First-principles data

Calculations on WNb [No. 11] with PBEsol yield a mean density of states in a window of roughly ±0.2 eV centred on E_F of 0.642 states/eV per atom, an average electron speed at the Fermi level of 6.346 10⁵ m/s, an unscreened plasma energy averaged over polarisation directions of 7.741 eV and a mean ρ_0 × λ over crystal directions of 7.158 10⁻¹⁶ Ω m².

With OFR2, we obtain for TaWAl₂ [No. 6] a mean density of states in a window of roughly ±0.2 eV centred on E_F of 0.387 states/eV per atom and an average electron speed at the Fermi level of 5.328 10⁵ m/s.

With PBEsol, we obtain for fcc Ir [Fm-3m] a mean density of states in a window of roughly ±0.2 eV centred on E_F of 0.902 states/eV per atom, an average electron speed at the Fermi level of 7.996 10⁵ m/s, a G_VRH of 242.5 GPa, a modulus of elasticity (Hill average) of 602.9 GPa, an elastic stiffness constant C11 of 644.8 GPa and an elastic stiffness constant C12 of 263.9 GPa. Experiment gives it a shear modulus of 209 GPa (polycrystal, 298 K), a Young's modulus of 528 GPa, a C11 of 580 GPa (fcc, 298 K) and a C12 of 242 GPa (single crystal, 300 K).

Calculations on Hf₃VC₂Si₂ [No. 156] with HISS yield a mean density of states in a window of roughly ±0.2 eV centred on E_F of 0.208 states/eV per atom, a spin polarization near the Fermi level of -28.08 % and a largest single-site spin moment (m_max) of 1.377 μ_B.

Calculations on hcp elemental ruthenium [No. 194] (+3% [11-20] uniaxial strain) with HSE06 yield a mean density of states in a window of roughly ±0.2 eV centred on E_F of 0.638 states/eV per atom, an average electron speed at the Fermi level of 8.002 10⁵ m/s, a ΔE vs. the undeformed cell of 20.43 meV atom⁻¹ and a uniaxial tensile stress (negative in compression) of 15.54 GPa.

Calculations on ZrAgIn₂ [No. 123] with HSE06 yield a mean density of states in a window of roughly ±0.2 eV centred on E_F of 0.289 states/eV per atom and an average electron speed at the Fermi level of 7.265 10⁵ m/s.

Calculations on δ-AuSn [No. 194] with PBEsol yield a mean density of states in a window of roughly ±0.2 eV centred on E_F of 0.321 states/eV per atom and an average electron speed at the Fermi level of 11.41 10⁵ m/s.

Calculations on BaLa₂Ag₃ [No. 123] with r2SCAN+SOC yield a mean density of states in a window of roughly ±0.2 eV centred on E_F of 0.858 states/eV per atom.